DFT results

RPBE+D3 predicts that Mg4SnGeSi2N8 in No. 1 has a me* of 0.30 m0.

Experimentally, bulk CuInSSe (alloy, I-42d) has a band gap of 1.2 eV. PBE predicts that a CuInSSe(11-20) slab in No. 160 (8.0 Å thick) has a calculated energy gap of 0.37 eV.

RPBE predicts that a SrAg2(110) slab in No. 74 (10.3 Å thick) (remark: doubtful: it includes the strain energy of another functional's geometry) has a surface energy per unit area of 0.56 J m⁻².

PBE predicts that a FeAlF5(100) slab in No. 71 (5.4 Å thick) (remark: doubtful: so small a gap may close between the k-points) has a calculated energy gap of 0.02 eV.